| crystal | symmetry | method | volume [Å³ per atom] | expt. |
|---|---|---|---|---|
| beta-strontium cyanamide | - | r2SCAN+rVV10 | 17.0 | volume 17.12 Å³/atom (293 K, diffraction) |
| Hf2AlYO7 | #63 | r2SCAN | 11.2 | - |
| NbGeSb | #129 | r2SCAN | 19.1 | - |
| titanium trisulfide | #11 | r2SCAN+D3 | 18.4 | volume 18.12 Å³/atom (293 K, diffraction) |